AgHgSBr (Pmma): calculated and measured properties

Volume: calculated: r²SCAN+D3 26.27 Å³/atom; r²SCAN+D4 26.51 Å³/atom; HSE06+D3 25.91 Å³/atom; r²SCAN+rVV10 26.06 Å³/atom; DFT (PBE) 28.46 Å³/atom | expt.: 26.49 Å³/atom (diffraction)